Calculated properties

At the GGA-PBEsol level, orthorhombic Cr3N6Nb2W [No. 65] shows an atomic volume of 9.6 Å^3/atom.

At the GGA-PBEsol level, orthorhombic Ag2AuSn [No. 25] ((010) in-plane biaxial strain of +1.6%) shows an atomic volume of 19.1 Å^3/atom.

At the optB88-vdW level, rhombohedral N2RuZr [No. 166] shows an atomic volume of 10.7 Å^3/atom.

At the SevenNet-l3i5 (machine-learned potential) level, tetragonal GeSi3Sn2 [No. 119] shows an atomic volume of 25.8 Å^3/atom.

At the PET-OMAD-S (machine-learned potential) level, TiWN2 [P4/mmm] shows an atomic volume of 9.6 Å^3/atom.

According to GGA-PBE, NbN [I41md] has an atomic volume of 10.9 Å^3/atom. In experiments on NbN (Fm-3m), the volume is 10.47 Å³/atom (diffraction).

According to MS2, rhombohedral KLiNb2O6 [No. 155] has an atomic volume of 12.0 Å^3/atom.

According to rigid-ion Morse (force field), tetragonal Cu2O2Sr [No. 141] ((001) in-plane biaxial strain of +0.8%) (remark: doubtful: it relaxed to a cell whose proportions differ from the given one's by over 8%) has an atomic volume of 13.8 Å^3/atom.